Formula, Symmetry, Case, Method, Remark, Result, experiment
(001)-oriented orthorhombic HfN2Zr surface, Pmmn, film 11.0 angstroms in thickness, PBE, -, D(E) averaged from about 0.2 eV below to about 0.2 eV above E_F 0.358 states/eV per atom, -
Zr6AlSn, Pm-3, "Zn substituting for Al, 1 in 4", PET-MAD-S 1.6 (machine-learned potential), -, energy of substitution 0.71 eV, -
(110)-oriented cubic BP surface, -, film 20.9 angstroms in thickness, vdW-DF-C09, doubtful: it includes the strain energy of another functional's geometry, surface formation energy 2.41 J/m^2, -
monoclinic BiSbSeTe2, C2/m, "free-standing 2D crystal, thickness 1 layer", PET-OMAD-S+D3(BJ) (machine-learned potential), -, formation enthalpy -0.11 eV atom⁻¹, -
O2Ti(B), C2/m, -, Buckingham (force field), -, V/N 11.9 Å³ per atom, TiO2 (P42/mnm): volume = 10.38 Å³/atom (diffraction)
(100)-oriented tetragonal CaGe2Mn2 surface, I4/mmm, film 7.9 angstroms in thickness, LDA, doubtful: it includes the strain energy of another functional's geometry, surface formation energy 1.74 J/m^2, -
hexagonal Co6MgSi6, P6/mmm, -, RPBE, -, D(E) averaged from about 0.4 eV below to about 0.4 eV above E_F 0.465 states/eV per atom, -
GeSSe, -, free-standing 2D crystal, PBE, doubtful, EA 5.86 eV, -
(11-20)-oriented trigonal FeMnNi surface, P3m1, film 3.6 angstroms in thickness, PBEsol, doubtful, mean nearest-neighbour (NN) spacing 2.230 Å; z_max − z_min of the slab's atomic positions 2.309 Å; minimum distance between any two atoms 2.110 Å, -
α-Zr, P63/mmc, "(0001) surface, 12.8 Å film", WC, doubtful: it includes the strain energy of another functional's geometry, surface formation energy 1.75 J/m^2, "Zr (α (hcp), P63/mmc): mean surface energy = 1.9 J/m²"
CoSi2, -, "(111)-oriented film, approx. thickness 12 Å, Ti instead of the outermost Si", PBE, -, D(E) averaged from about 0.2 eV below to about 0.2 eV above E_F 0.786 states/eV per atom, -
GeSi2C2Sn, Cm, "neutral Sn-on-Ge antisite, 36-atom cell", PBEsol, -, D(E) averaged from about 0.4 eV below to about 0.4 eV above E_F 0.130 states/eV per atom, -